Computed values

| formula | space group | system | method | remark | cell volume per atom [Å3/atom] | expt. |
|---|---|---|---|---|---|---|
| AgGa₄AlS₈ | #111 | - | r2SCAN meta-GGA | - | 21.8 | - |
| Ag₂CuSbSe₄ | #121 | - | vdW-DF2 | - | 29.4 | - |
| Ta₃Ru₄Al | #65 | - | r2SCAN meta-GGA | - | 15.1 | - |
| NbCu | #123 | - | DFT-LDA | - | 14.1 | - |
| φ-AgIn₂ | - | at 1 gigapascals | r2SCAN meta-GGA | - | 22.1 | AgIn2 (I4/mcm) at ambient pressure: volume 22.17 Å³/atom (diffraction) |
| Cs2AgBiBr6 | Fm-3m | - | DFT (PBEsol) | - | 35.0 | - |
| Ti2YS | R3m | - | HSEsol | - | 19.7 | - |
| MnGaSn | I4mm | +1.5% biaxial strain in the (001) plane | HSE06 hybrid DFT | - | 20.5 | - |
| Al2S2Se | C2/m | - | r²SCAN+D3(BJ) | - | 21.1 | - |
| In₂SSe₂ | #9 | - | DFT (PBEsol) | - | 27.9 | - |
| SrLaAsS | #160 | - | MACE-MPA-0 (machine-learned potential) | - | 29.0 | - |
| BeHgMnTe₃ | #44 | - | DFT (PBEsol) | not the ground state | 28.6 | - |